When IrZrP2 (P4/nmm) is calculated with DFT (PBE) (remark: without LO-TO splitting), the ω_max(Γ) is 357 cm⁻¹.
When HfZr2TiO8 (Cm) is calculated with DFT (PBEsol), the volume per atom is 13.4 Å^3/atom.
When PtMn (P4/mmm) is calculated with DFT (LDA) (remark: doubtful: the run may have ended in a false, metastable or unconverged electronic or spin state), the electronic DOS in a window of about ±0.4 eV centered on the Fermi energy is 0.671 states/eV per atom and the largest local spin magnetic moment μ_spin is 3.298 Bohr magnetons. Experimentally, it has an ordered moment of 4.3 μB (tetragonal, for Mn, 290 K).
When monoclinic Ge₂HfO₈Zr (No. 8) is calculated with SevenNet-l3i5 (machine-learned potential), the minimum optical phonon frequency ω_min at the Γ point (imaginary modes negative) is 94.96 cm⁻¹.
When chalcopyrite ZnSnAs2 (I-42d) is calculated with PET-OMat-S (machine-learned potential), the volume per atom is 26.3 Å^3/atom. Experiment gives it a volume of 25.04 Å³/atom (diffraction).
When monoclinic BaCaO₆Zr₂ (No. 6) is calculated with DFT (LDA), the volume per atom is 14.1 Å^3/atom.
We ran MACE-MPA-0 (machine-learned potential) on Fe8CuNi3 (P-3m1) and found that its volume per atom is 11.8 Å^3/atom.
We ran DFT (LDA) on trigonal tellurium (No. 152) (ε_biax = -0.5% in the (101̄0) plane) and found that its volume per atom is 32.0 Å^3/atom. Experimentally, unstrained Te (P3121) has a volume of 33.99 Å³/atom (diffraction).
We ran DFT (PBEsol) on VMoN2 (P4/mmm) (on the lattice of HfMoN2) and found that its electronic DOS in a window of about ±0.2 eV centered on the Fermi energy is 0.957 states/eV per atom, its average electron speed at the Fermi level is 3.175 10⁵ m/s, its spin polarization near EF is 20.71 % and its largest local spin magnetic moment μ_spin is 1.114 Bohr magnetons.
We ran rVV10 on trigonal PtS₄Sn (No. 164) and found that its K0 is 45 GPa.
We ran PET-OMat-S (machine-learned potential) on a free-standing 2D crystal of ordered PbS₀.₅Se₀.₅ (in-plane uniaxial ε = +1%, ⊥ shortest lattice translation) and found that its elastic strain energy is 0.317 meV atom⁻¹ and its uniaxial stress as force per unit width (positive for tension) is 0.213 N/m.
When monoclinic ordered Mg₀.₅Hg₀.₅S₅ (No. 12) is calculated with DFT (LDA), the volume per atom is 20.5 Å^3/atom.